First-principles data

According to PBE0@PBE, LiCaAlF6(11-20) surface in P312 (7.5 Å film) has a computed band gap of 9.19 eV. In experiments on bulk LiCaAlF6 (P-31c), the band gap is 12.65 eV (single crystal, synchrotron VUV reflection and luminescence excitation spectra).
At the DFT (PBEsol) level, Al2NP(11-20) surface in R3m (3.4 Å film) shows a computed band gap of 2.71 eV.